[phonons at Γ and the response to a field (r2SCAN+rVV10)] triclinic NaAlSn5 (P1, no. 1), temperature: 900, carriers: holes, doping: 19: static permittivity, as AMSET was given it = 19.6, polar phonon's effective energy = 10 meV
[r2SCAN+rVV10] orthorhombic Cs2NaInAs2 (Ibam, no. 72): bulk modulus = 22 GPa
[r2SCAN] orthorhombic LiSiON (Pca2_1, no. 29): density = 2.76 g/cm³, energy above competing phases = -15 meV/atom, cohesive energy = 5.51 eV/atom
[HSE06 with spin-orbit coupling] huntite-type yttrium aluminium borate: calculated band gap = 7.39 eV; vs observed: optical gap = 7.29 eV (vacuum-ultraviolet transmission cutoff)
[r2SCAN+rVV10] RbErHgCl6 (P312) (remark: 4f moments left out): net magnetic moment = 0.00 μB/atom
[r2SCAN+rVV10] hexagonal LiBeP(21-30) surface (P6_3mc, no. 186) (remark: perhaps lowered by a distortion): surface energy = 1.11 J/m2
[r2SCAN+rVV10] monoclinic Cu2InSbS4 (Cm, no. 8): volume = 21.0 Å³/atom
[r2SCAN] rhombohedral Sc2Mg12N3 (R-3m, no. 166), spin-orbit: if heavy: resistivity at 300 K of a square wire 8 nm wide in r2SCAN, with any correction for spin-orbit coupling = 15.0 μΩ cm
[r2SCAN+rVV10] AuGa5Te8 (P-42m): net magnetic moment = 0.00 μB/atom
[G0W0 from r2SCAN (with r2SCAN's spin-orbit coupling added)] rhombohedral LuB3O6 (R3c, no. 161): calculated least direct gap by G0W0 with spin-orbit coupling = 8.17 eV, calculated excess of the least direct gap over the band gap by G0W0 with spin-orbit coupling = 0.16 eV
[rev-vdW-DF2] molybdic anhydride-II: volume = 12.9 Å³/atom; vs observed: MoO3 (Pnma): volume = 12.69 Å³/atom (diffraction)
[r2SCAN with the gap of HSE06, with independent particles] cubic barium metatitanate (Pm-3m, no. 221): film's extinction coefficient k at 248 nm = 1.03, film's refractive index n at 248 nm = 2.93
[HSE06] orthorhombic diamminedichlorocadmium (Cmm2, no. 35): calculated least direct gap = 5.09 eV
[r2SCAN] Mg3Ta6O11 (P-3m1), temperature: 300: lattice thermal conductivity along c at 300 K by the Boltzmann equation in r2SCAN = 13.77 W/(m K)
[r2SCAN+rVV10] rhombohedral ZnInPS (R3m, no. 160): density = 4.45 g/cm³, energy above competing phases = 69 meV/atom, cohesive energy = 3.33 eV/atom
[r2SCAN] orthorhombic lithium metaniobate (Pca2_1, no. 29): density = 4.63 g/cm³, energy above competing phases = 17 meV/atom, cohesive energy = 6.09 eV/atom; vs observed: LiNbO3 (R3c): density = 4.63 g/cm³ (single crystal)